First-principles data

DFT-PBEsol run on Sn3Si5Ge4 (P31m) finished: volume = 24.4 A^3/atom
PET-OMat-S+D3(BJ) (machine-learned potential) run on HgZn2Te3 (P3m1) finished: volume = 30.4 A^3/atom
SevenNet-l3i5 (machine-learned potential) run on Mg2SnZnO4 (I4mm) finished: volume = 12.2 A^3/atom
DFT-PBE run on WCrN2 (P3m1) (remark: doubtful) finished: volume = 9.3 A^3/atom
PET-OMat-S (machine-learned potential) run on Pb3Se2Te (I4/mmm) finished: volume = 32.0 A^3/atom
PET-OMat-S (machine-learned potential) run on HfTi5Cr2N8 (I4/mmm) (remark: not the ground state) finished: volume = 9.8 A^3/atom
MACE-MPA-0 (machine-learned potential) run on Fe7Co5Pt2 intermetallic (Cmmm) finished: volume = 12.5 A^3/atom
SCAN run on Si3Ge2C3 (Cmm2) finished: volume = 13.3 A^3/atom
rev-vdW-DF2 run on PdSeO3 (P21/m) finished: volume = 15.1 A^3/atom [lab value: volume 15.14 Å³/atom (193 K, diffraction)]
RPBE run on fcc Ag finished: volume = 18.6 A^3/atom [lab value: volume 17.05 Å³/atom (293 K, diffraction)]
DFT-PBEsol run on hafnium zirconium titanium oxide (Hf2ZrTiO8) (C222) finished: volume = 13.3 A^3/atom
MACE-MPA-0 (machine-learned potential) run on cobalt platinum silicide (CoPtSi2) (P21) finished: volume = 12.7 A^3/atom
DFT-PBEsol run on CdZn3S3Te (Cm) finished: volume = 22.7 A^3/atom
PET-OMat-S+D3(BJ) (machine-learned potential) run on Bi3SbTe6 (Pm) finished: volume = 33.4 A^3/atom
GFN1-xTB (tight binding) run on Al3PAs2 (P3m1) finished: volume = 21.5 A^3/atom
PBE+D3(BJ) run on zirconium niobium molybdenum sulfide (ZrNbMo4S12) (Cm) finished: volume = 17.8 A^3/atom
DFT-PBEsol run on titanium niobium oxide (TiNbO4) (Cmmm) finished: volume = 11.0 A^3/atom
Stillinger-Weber (force field) run on Cd2Zn4S3Te3 (Cm) finished: volume = 25.5 A^3/atom
SevenNet-l3i5+D3(BJ) (machine-learned potential) run on Rb3B2Ta3O12 (P-62m) finished: volume = 13.6 A^3/atom
PET-OMat-S (machine-learned potential) run on calcium carbide (CaC2) (I4/mmm) finished: volume = 16.1 A^3/atom [lab value: CaC2 (P-1): volume 16.32 Å³/atom (diffraction)]
vdW-DF-C09 run on BaTl2 intermetallic (P63/mmc) finished: volume = 33.2 A^3/atom
Stillinger-Weber (force field) run on CdHgSSe (R3m) finished: volume = 26.4 A^3/atom
PW91 run on ferroelectric LiNbO3 (R3c) finished: volume = 10.9 A^3/atom [lab value: volume 10.62 Å³/atom (293 K, diffraction)]
DFT-PBEsol run on GaAl2AsSb2 (Imm2) finished: volume = 26.9 A^3/atom